r²SCAN predicts that Ir$_{3}$Fe [Cmmm] has a volume per atom of 13.8 A^3/atom.
r²SCAN+D4 gives N$_{2}$BrCl [R3m] a volume per atom of 29.2 A^3/atom.
r²SCAN gives Ir$_{4}$CaSr [F-43m] a volume per atom of 18.4 A^3/atom.
r²SCAN+rVV10 gives PbTlTeBr [Cmcm] a volume per atom of 33.5 A^3/atom.
r²SCAN+rVV10 gives AlBiTe [R-3m] a volume per atom of 34.3 A^3/atom.
r²SCAN gives Ti2FeOs [Fm-3m] a volume per atom of 13.8 A^3/atom.
r²SCAN gives LaYO2Se [I4mm] a volume per atom of 19.2 A^3/atom.
r²SCAN gives Pb$_{3}$La$_{4}$ [I-43d] a volume per atom of 34.9 A^3/atom. Measurements on it find a volume of 33.81 Å³/atom (diffraction).
r²SCAN+rVV10 predicts that In$_{2}$SeS [R3m] has a volume per atom of 27.9 A^3/atom.
r²SCAN gives Al$_{2}$LuLi [F-43m] a volume per atom of 17.9 A^3/atom.
r²SCAN+rVV10 predicts that AlLiF$_{4}$ [P3$_{1}$21] has a volume per atom of 13.7 A^3/atom.
r²SCAN+rVV10 gives KNO2 [Cm] a volume per atom of 17.2 A^3/atom. In the lab, it shows a volume of 18.41 Å³/atom (diffraction).
r²SCAN predicts that Th$_{2}$PbO$_{2}$ [I4/mmm] has a volume per atom of 21.1 A^3/atom.
r²SCAN gives Ba5Tl5Pb [P-6m2] a volume per atom of 37.8 A^3/atom.
r²SCAN gives RbKTeSe2 [Cm] a volume per atom of 33.9 A^3/atom.
r²SCAN+U predicts that CoBaRbF$_{6}$ [F-43m] has a volume per atom of 15.0 A^3/atom.
r²SCAN predicts that Al$_{2}$SrSb$_{2}$O$_{7}$ [R32] has a volume per atom of 16.1 A^3/atom.
HSE predicts that Li2AgP [P63/mmc] has a volume per atom of 15.6 A^3/atom.
GGA-PBEsol gives GaNb$_{3}$HfC$_{3}$ [P3m1] a volume per atom of 12.9 A^3/atom.
r²SCAN gives TiNiBe4 [F-43m] a volume per atom of 9.6 A^3/atom.
r²SCAN+rVV10 predicts that ZnLa$_{3}$Cl$_{3}$ [Pm-3m] has a volume per atom of 29.8 A^3/atom.
r²SCAN+rVV10 predicts that GeBrF$_{7}$ [Amm2] has a volume per atom of 15.4 A^3/atom.
r²SCAN+rVV10 gives Na3AgSn [R3m] a volume per atom of 23.5 A^3/atom.
r²SCAN+rVV10 predicts that Sn$_{2}$Cs$_{2}$O$_{3}$ [P2$_{1}$] has a volume per atom of 25.1 A^3/atom. In the lab, Sn2Cs2O3 (Pnma) shows a volume of 26.63 Å³/atom (diffraction).
r²SCAN predicts that ThRhPd2 [P42/mmc] has a volume per atom of 17.9 A^3/atom.
GGA-PBEsol predicts that CoLaGe [P4/nmm] has a volume per atom of 19.8 A^3/atom. As measured, it has a volume of 20.60 Å³/atom (diffraction).
r²SCAN predicts that SnNb$_{12}$Ge$_{2}$Te [Fm-3] has a volume per atom of 17.8 A^3/atom.
vdW-DF3-opt2 gives Hg2P2Se6 [C2/m] a volume per atom of 25.4 A^3/atom. As measured, Hg2P2Se6 (C2/c) has a volume of 25.06 Å³/atom (diffraction).
r²SCAN+rVV10 predicts that BiTl$_{2}$NaCl$_{6}$ [Fm-3m] has a volume per atom of 29.7 A^3/atom.
HSE predicts that Li3SbTe3 [R3m] has a volume per atom of 28.4 A^3/atom.
r²SCAN predicts that HgYbNa$_{2}$As$_{2}$ [Pmc2$_{1}$] has a volume per atom of 23.2 A^3/atom.
r²SCAN+rVV10 gives KCaCl3 [Pm-3m] a volume per atom of 30.0 A^3/atom.